Computed values

| Formula | Symmetry | Case | Method | Remark | Atomic volume [Å³ per atom] | expt. |
|---|---|---|---|---|---|---|
| Ca$_{3}$Ni$_{7}$SiGe | R-3m, rhombohedral | R-3m ordered phase, 0% dissimilar pairs | PET-OMat-S (machine-learned potential) | - | 15.1 | - |
| Zr2CoAs2 | P63/mmc | - | r²SCAN | - | 17.4 | - |
| BeMnS2 | I-42d | at 3 GPa | WC | - | 16.1 | - |
| Ru$_{2}$AgCu$_{3}$ | Amm2, orthorhombic | +1.5% [001] uniaxial strain | r2SCAN+SOC | - | 13.5 | - |
| Ti$_{9}$Al$_{3}$C$_{2}$N | P-3m1, trigonal | - | r²SCAN | - | 14.3 | - |
| Ca3Sc2O6 | I4/mmm | - | MACE-MPA-0+D3(BJ) (machine-learned potential) | - | 13.8 | - |
| SnPTe$_{3}$ | P2$_{1}$/m, monoclinic | - | GGA-PBEsol | - | 28.9 | - |
| TaIr$_{2}$ | Cmmm, orthorhombic | -1.5% [100] uniaxial strain | GGA-PBEsol | - | 15.0 | - |
| ordered Y$_{2}$Si$_{2.5}$Ge$_{0.5}$ | C2/m, monoclinic | - | MACE-MPA-0 (machine-learned potential) | - | 20.4 | - |
| Co$_{3}$Ti$_{2}$Si | P-3m1, trigonal | - | LDA | doubtful | 11.5 | - |
| Ca$_{2}$BiGaS$_{5}$ | Cmc2$_{1}$, orthorhombic | 6 GPa | PET-OMat-S (machine-learned potential) | - | 20.9 | - |
| ordered Hf$_{0.25}$Zr$_{0.75}$O$_{2}$ | I-42m, tetragonal | (100) biaxial strain, ε = +0.75% | GGA-PBEsol | - | 11.2 | - |
| TaPt$_{3}$ | Pm-3m, cubic | (110) biaxial strain, ε = +1% | r²SCAN | - | 15.8 | unstrained TaPt3 (Pmmn): volume 15.39 Å³/atom (diffraction) |
| NaNbS$_{2}$ | P-6m2, hexagonal | (0001) biaxial strain, ε = -1% | HSE | - | 17.5 | unstrained NaNbS2 (P63/mmc): volume 17.81 Å³/atom (diffraction) |
| Na$_{2}$CoSe$_{2}$ | Ibam, orthorhombic | FM configuration | LDA | doubtful | 20.1 | - |
| MgTiN$_{2}$ | P3m1, trigonal | - | PET-OMat-S (machine-learned potential) | - | 11.1 | - |
| DyTlSe2 | R-3m | - | MACE-MPA-0 (machine-learned potential) | - | 29.7 | - |
| Co$_{3}$Pd$_{2}$Ge$_{3}$ | P3m1, trigonal | - | GGA-PBEsol | - | 13.2 | - |
| V$_{3}$FeAl$_{2}$C$_{2}$ | P3m1, trigonal | (0001) biaxial strain, ε = -2% | PET-OMat-S (machine-learned potential) | - | 11.4 | - |
| UCuGa | P6$_{3}$/mmc, hexagonal | - | TM | - | 16.8 | - |
| Rh5Cu3 | Cmmm | - | GAM | - | 13.8 | - |
| FeCo$_{4}$Ga$_{3}$ | P4/mmm, tetragonal | - | SOGGA11 | - | 12.5 | - |
| bismuth trifluoride | Cmcm, orthorhombic | - | rev-vdW-DF2 | - | 13.7 | BiF3 (Fm-3m): volume 12.10 Å³/atom (295 K, diffraction) |
| ordered ZnSiSb$_{0.5}$P$_{0.5}$As | C2, monoclinic | - | r²SCAN | - | 22.1 | - |